When rosiaite (lead metaantimonate) (pressure: 2.5 GPa) is calculated with r2SCAN meta-GGA, the lattice constant a is 5.300 Å, the lattice constant c is 5.307 Å, the density is 7.030 g/cm³, the mean distance to the nearest neighbour is 2.053 Å, the shortest distance from Pb to its first shell of neighbours is 2.539 Å and the longest distance from Pb to its first shell of neighbours is 2.539 Å. Measurements on PbSb2O6 (PbSb2O6 type, P-31m) at ambient pressure find a = 5.3, c = 5.37 Å.

We ran HSE06+D3 on CB<sub>4</sub>Cl<sub>6</sub>O (space group R3m) (pressure: 0.5 GPa) and found that its lattice constant a is 10.97 Å, its lattice constant c is 7.433 Å, its density is 1.827 g/cm³, its mean distance to the nearest neighbour is 1.611 Å, its shortest distance from C to its first shell of neighbours is 1.131 Å and its longest distance from C to its first shell of neighbours is 1.131 Å. As measured, CB4Cl6O (R3m) at ambient pressure has a = 11.15, c = 7.586 Å (292 K, diffraction).

When Ca<sub>2</sub>Ni<sub>6</sub>SnC (space group R-3m) (biaxially strained by -2.4% in the (0001) plane) is calculated with r2SCAN meta-GGA, the lattice constant a is 5.217 Å, the lattice constant c is 18.62 Å, the density is 6.392 g/cm³, the mean distance to the nearest neighbour is 2.125 Å, the shortest distance from C to its first shell of neighbours is 1.865 Å and the longest distance from C to its first shell of neighbours is 1.865 Å.

When CsPrCdSe<sub>3</sub> (space group Cmcm) is calculated with DFT (PBEsol), the lattice constant a is 4.336 Å, the lattice constant b is 15.78 Å, the lattice constant c is 11.21 Å, the density is 5.400 g/cm³ and the mean distance to the nearest neighbour is 2.833 Å. Experiment gives it a = 4.356, b = 15.747, c = 11.348 Å (153 K, diffraction, on the paper's own axes) and a density of 5.318 g/cm³ (orthorhombic, 153 K, calculated from X-ray cell).

When RhAu<sub>8</sub> (space group I4/mmm) (-3% uniaxial strain parallel to [001]) is calculated with r2SCAN meta-GGA, the lattice constant a is 8.759 Å, the lattice constant c is 4.011 Å, the density is 18.11 g/cm³, the mean distance to the nearest neighbour is 2.858 Å, the shortest distance from Rh to its first shell of neighbours is 2.852 Å and the longest distance from Rh to its first shell of neighbours is 2.895 Å.

We ran DFT (PBEsol) on AsPTe<sub>2</sub>S<sub>4</sub> (space group P1) and found that its lattice constant a is 4.760 Å, its lattice constant b is 5.889 Å, its lattice constant c is 8.526 Å, its density is 3.619 g/cm³ and its mean distance to the nearest neighbour is 2.242 Å.

We ran r2SCAN meta-GGA on LaYNi<sub>4</sub>Ga<sub>2</sub> (space group P-6m2) and found that its lattice constant a is 4.138 Å, its lattice constant c is 9.321 Å, its density is 7.231 g/cm³, its mean distance to the nearest neighbour is 2.520 Å, its shortest distance from La to its first shell of neighbours is 2.870 Å and its longest distance from La to its first shell of neighbours is 3.423 Å.

When ordered SrPt<sub>2</sub>Sn<sub>0.5</sub>Ge<sub>0.5</sub>Si (space group P-4m2) (pressure: 16 GPa) is calculated with r2SCAN meta-GGA, the lattice constant a is 4.209 Å, the lattice constant c is 10.03 Å, the density is 11.24 g/cm³, the mean distance to the nearest neighbour is 2.556 Å, the shortest distance from Si to its first shell of neighbours is 2.307 Å and the longest distance from Si to its first shell of neighbours is 2.421 Å.

We ran r2SCAN meta-GGA on TaP (tantalum phosphide) (space group I4<sub>1</sub>md) (+1% uniaxial strain parallel to [001]) and found that its lattice constant a is 3.313 Å, its lattice constant c is 11.53 Å, its density is 11.12 g/cm³, its mean distance to the nearest neighbour is 2.533 Å, its shortest distance from Ta to its first shell of neighbours is 2.533 Å and its longest distance from Ta to its first shell of neighbours is 2.534 Å. Experiment gives unstrained TaP (NbAs type, I41md) a = 3.319, c = 11.341 Å. Experiment gives unstrained TaP (tetragonal, I41md) a density of 11.15 g/cm³.

We ran DFT (PBEsol) on Pd4S (space group P-421c) and found that its lattice constant a is 5.100 Å, its lattice constant c is 5.544 Å, its density is 10.54 g/cm³ and its mean distance to the nearest neighbour is 2.334 Å. As measured, it has a = 5.115, c = 5.59 Å (tetragonal, Pd4Se type) and a density of 10.27 g/cm³ (single crystal, 298 K).

When ZrTiPd2Si2 (space group P-4m2) (P-4m2 order with 67% unlike pairs) is calculated with r2SCAN meta-GGA, the lattice constant a is 4.089 Å, the lattice constant c is 6.548 Å, the density is 6.189 g/cm³ and the mean distance to the nearest neighbour is 2.601 Å.

When BaVO<sub>2</sub>H (space group P4/mmm) is calculated with r2SCAN meta-GGA, the lattice constant a is 3.994 Å, the lattice constant c is 3.907 Å, the density is 5.896 g/cm³ and the mean distance to the nearest neighbour is 2.139 Å.